1. Cu₂MgSiS₃Se [#8]: HISS+SOC lowest zone-centre optic mode frequency (negative when imaginary) 80.95 cm⁻¹
2. BaYCa2Pt [P4/mmm]: PBEsol (remark: without LO-TO splitting) highest Γ-point phonon frequency 208 cm⁻¹
3. MgCdSTe [P3m1]: r2SCAN lattice constant a 4.359 Å, c 7.075 Å, mass density 4.228 g cm⁻³, nearest-neighbor distance averaged over all atoms 2.558 Å, mean interatomic distance between magnesium and its 4 nearest neighbouring atoms 2.663 Å
4. Zn₃AuPd₂ [#123]: optB88-vdW E_form -0.52 eV atom⁻¹
5. ordered Ta₀.₂₅Nb₀.₇₅Pt [#42]: LDA (remark: doubtful: it includes the strain energy of another functional's geometry) E_form -0.66 eV atom⁻¹
6. ZrS2 [C2/m]: SCAN+rVV10 E_form -1.80 eV atom⁻¹ [observed: ZrS2 (P-3m1): formation enthalpy -135.3 kcal/mol (298 K)]
7. TiSrO₃ [#62], on the lattice of CaTiO3: r2SCAN frequency of the highest optical mode at Γ in the computed cell 918.1 cm⁻¹
8. NbLi₃O₄ [#12]: HSE06 E_form -2.44 eV atom⁻¹
9. MoWSnS₆ [#8], -1% uniaxial strain along [010]: rVV10 (remark: without LO-TO splitting) highest Γ-point phonon frequency 400 cm⁻¹
10. RhCuLaGe₂ [#119]: r²SCAN+rVV10 volume per atom 18.4 Å^3/atom
11. AgSbSe [#62]: HSE03 calculated direct band gap 0.475 eV
12. Hf3Pt2Au [P4/mmm]: PET-OMat-S (machine-learned potential) (remark: without LO-TO splitting) highest Γ-point phonon frequency 135 cm⁻¹
13. ordered Na₀.₅K₁.₅S [#115]: PBEsol lowest zone-centre optic mode frequency (negative when imaginary) 72.05 cm⁻¹, direction-averaged optical dielectric constant 3.289, isotropically averaged refractive index n(λ → ∞) 1.814, signed birefringence (nε − nω) -0.001
14. IrGe [#62]: HISS calculated Eg 0.00 eV [observed: band gap 0 eV (a metal, no gap)]
15. ScZr2MgN [P4/mmm]: LDA volume per atom 17.4 Å^3/atom
16. HfGe [P63/mmc], started as NiAs type: AM05 volume per atom 20.1 Å^3/atom
17. RhBr₃ [#12]: evGW0@r²SCAN calculated Eg 2.72 eV
18. NbRb₂Cl₃F [#71]: MACE-MPA-0 (machine-learned potential) lowest zone-centre optic mode frequency (negative when imaginary) 41.65 cm⁻¹
19. InP [#136]: PBEsol calculated direct band gap 0.711 eV [observed: InP (F-43m): band gap 1.35 eV (300 K)]
20. K2PdCl3Br [Amm2]: HSE06 mass density 2.791 g cm⁻³, nearest-neighbor distance averaged over all atoms 2.608 Å, lattice constant a 4.220 Å, length of lattice vector b 10.48 Å, c 9.979 Å, mean interatomic distance between potassium and its 8 nearest neighbouring atoms 3.325 Å
21. NbTiSi₄ [#2]: r2SCAN E_form -0.47 eV atom⁻¹
22. CuPt₂Ni [#47]: LDA volume per atom 12.8 Å^3/atom
23. Zn₂TaTi₃ [#164]: rev-vdW-DF2 (remark: doubtful: it includes the strain energy of another functional's geometry) E_form -0.08 eV atom⁻¹
24. spinel Ni₂GeO₄: HSE06 volume per atom 10.0 Å^3/atom
25. Ru₂TiGe [#225]: HSE06 calculated Eg 0.67 eV
26. GaTiLu [#129]: LDA volume per atom 19.1 Å^3/atom
27. PbNbMg₂ [#12]: PBEsol density of states N(E) averaged over approximately EF ± 0.4 eV 0.705 states/eV per atom, frequency of the highest optical mode at Γ in the computed cell 293.1 cm⁻¹
28. ScAlN2 [P4/mmm], +1.6% biaxial strain in the (001) plane, other dimensions held: PBEsol (remark: without LO-TO splitting) highest Γ-point phonon frequency 619 cm⁻¹
29. AlPt₂TiLa [#119]: PBEsol incompressibility 132 GPa
30. CaRbCsF₄ [#107]: PET-MAD-S 1.6 (machine-learned potential) E_form -3.51 eV atom⁻¹
31. ordered Mg₀.₂₅Zn₀.₇₅S [#215]: PBEsol static relative permittivity 8.4
32. ordered In₀.₅Ga₀.₅P [#65]: r2SCAN volume per atom 24.2 Å^3/atom